Simulation summary

At the PBEsol+DMFT level, LaRh₂Ge₂ in I4/mmm, tetragonal shows a long-time d-shell moment in the paramagnet (maximum over sites) of 0.070 Bohr magnetons, a largest instantaneous d-shell magnetic moment of 1.202 Bohr magnetons and a quasi-particle mass in units of the bare band mass of 1.055.

At the GGA-PBEsol level, MoRuNi₂ in I4̄m2, tetragonal (remark: without LO-TO splitting) shows a top zone-centre optical mode of 234 cm-1.

According to r²SCAN+SOC, ordered MgPb₂Se₂.₅Te₀.₅ in P3m1, trigonal has an atomic volume of 35.1 Å^3/atom.

According to PET-OMAD-S (machine-learned potential), Pd₂AgCu₃ in P4/mmm, tetragonal has a Voigt–Reuss–Hill shear modulus of 36.89 GPa, a VRH Young's modulus of 102.5 GPa, an elastic constant C11 of 160.3 GPa, an elastic constant C12 of 152.4 GPa, an elastic constant C13 of 150.0 GPa and an elastic constant C33 of 165.8 GPa.

At the HSE06 hybrid DFT level, V₄Au in I4/m, tetragonal shows a N(E) within ~0.2 eV of EF of 0.668 states/eV per atom.

According to r2SCAN meta-GGA, NiCu₃ in Pm3̄m, cubic has an electron-phonon interaction constant lambda of 0.104 and a mean free path of electrons at 300 K of 27.95 nm.

At the HSE12s level, Mg₄Pt₃AuGa₂ in C2, monoclinic (+2% (001) biaxial strain) shows a N(E) within ~0.2 eV of EF of 0.264 states/eV per atom, a ΔE vs. the undeformed cell of 7.169 meV per atom and a mean in-plane stress σ∥ (positive = tensile) of 3.258 GPa.

At the vdW-DF3-opt2 level, ordered LaInSe₂.₅S₀.₅ in Cm, monoclinic shows a formation enthalpy of -1.19 eV atom⁻¹.

At the GGA-PBEsol level, Mg2Sc2MoWO8 in C2/m (remark: not the ground state) shows a lowest Γ-point phonon frequency excluding acoustic modes (imaginary reported as negative) of -364.4 cm-1.

At the GGA-PBEsol level, K₃GeSe₃ in C2/m, monoclinic ((010) biaxial strain, ε∥ = -3.6%, ε⊥ = 0) shows a lowest Γ-point phonon frequency excluding acoustic modes (imaginary reported as negative) of 50.89 cm-1, an average high-frequency dielectric constant of 4.789 and a n∞ (orientational average) of 2.188.

At the r²SCAN+D3(BJ) level, GeS₂ in P2₁/c, monoclinic shows an average distance from Ge to its 4 nearest neighbors of 2.226 angstrom.

According to HSE06 hybrid DFT, WPtCu in P4/nmm, tetragonal (remark: doubtful: it includes the strain energy of another functional's geometry) has a formation enthalpy of -0.18 eV atom⁻¹.

At the DFT-LDA level, ordered ZnSe₀.₅Te₀.₅ in I4̄2d, tetragonal shows a calculated energy gap of 1.20 eV. In the lab, ZnSe0.5Te0.5 (alloy, F-43m) shows a band gap of 2.3 eV.

At the rVV10 level, IF₃ in Cmc2₁, orthorhombic shows a crystal density of 4.414 g/cc, an average nearest-neighbor distance of 2.035 angstrom, a lattice constant a of 5.228 angstrom, a unit cell dimension b of 7.715 angstrom, a lattice parameter c of 6.861 angstrom and a mean distance between the iodine site and the 2 closest atoms of 1.964 angstrom.

According to SevenNet-0 (machine-learned potential), NiCu₂In₄ in R3̄m, rhombohedral (using the NiAu₂In₄ cell parameters) has a lowest Γ-point phonon frequency excluding acoustic modes (imaginary reported as negative) of 48.88 cm-1.

At the DFT-LDA level, A15 Ti₃Ir (+3.6% (001) biaxial strain) shows an atomic volume of 15.1 Å^3/atom. In the lab, unstrained Ti3Ir (Pm-3n) shows a volume of 15.64 Å³/atom (diffraction).

At the HSE06 hybrid DFT level, RuAl₇ in Cmmm, orthorhombic shows a calculated energy gap of 0.00 eV.

According to r2SCAN meta-GGA, ordered Hf₁.₅Ti₀.₅CN in P4/mmm, tetragonal has an atomic volume of 11.5 Å^3/atom.

According to r²SCAN+rVV10+SOC, BaMgPd₂ in R3̄m, rhombohedral has a N(E) within ~0.2 eV of EF of 0.399 states/eV per atom and an average vF of 5.447 10⁵ m/s.

According to r2SCAN meta-GGA, SrPd₂Pt₂Ag in Imm2, orthorhombic has an average distance from Pt to its 6 nearest neighbors of 2.691 angstrom.

At the GGA-PBEsol level, RbAgSe in P4/nmm shows a Voigt–Reuss–Hill shear modulus of 12.75 GPa, a VRH Young's modulus of 33.01 GPa, an elastic constant C11 of 52.49 GPa, an elastic constant C12 of 9.81 GPa and an elastic constant C13 of 19.54 GPa.

According to vdW-DF3-opt1, Mg₃PdGa₂Al₃ in P6̄2m, hexagonal has an atomic volume of 17.6 Å^3/atom.

According to r²SCAN+SOC, W₂B in I4/mcm, tetragonal (+1.5% uniaxial strain parallel to [100]) has an atomic volume of 12.3 Å^3/atom. Experiment gives unstrained W2B (I4/mcm) a volume of 12.26 Å³/atom (diffraction).

According to GGA-PBEsol, ordered Mg₀.₅Cd₀.₅GeAs₂ in I4̄, tetragonal (+1% uniaxial strain parallel to [100]) (remark: without LO-TO splitting) has a top zone-centre optical mode of 290 cm-1.

According to GGA-PBEsol, NbSiSb in P4/nmm, tetragonal has a formation enthalpy of -0.52 eV atom⁻¹.

According to PET-OMat-S (machine-learned potential), AgCd₂BO₄ in I4̄2m, tetragonal has a Voigt–Reuss–Hill shear modulus of 26.40 GPa, a VRH Young's modulus of 73.66 GPa, an elastic constant C11 of 158.7 GPa, an elastic constant C12 of 100.8 GPa, an elastic constant C13 of 102.7 GPa and an elastic constant C33 of 129.1 GPa.

According to r²SCAN+D3(BJ), BaMgB₂O₅ in C2, monoclinic (+0.5% (100) biaxial strain) has a calculated lowest direct band-gap energy E_dir of 5.453 eV.

At the PBEsol+DMFT level, Mn₂CoIn in F4̄3m, cubic (remark: not the ground state) shows a long-time d-shell moment in the paramagnet (maximum over sites) of 3.589 Bohr magnetons and a largest instantaneous d-shell magnetic moment of 3.739 Bohr magnetons.

According to GGA-PBEsol, PdAl in Pmmn (on the lattice of NiAl) has a N(E) within ~0.2 eV of EF of 0.374 states/eV per atom and an average vF of 7.460 10⁵ m/s.

According to HSE06 hybrid DFT, Cd₂Zn₄SeS₅ in P1, triclinic has a formation enthalpy of -0.89 eV atom⁻¹.

According to TASK, LaCuTe in P4/nmm, tetragonal has a calculated energy gap of 0.00 eV.

At the PET-OMAD-S (machine-learned potential) level, Ta3NbRh4In2 in Amm2 (-0.8% biaxial strain in the (010) plane) shows an atomic volume of 16.4 Å^3/atom.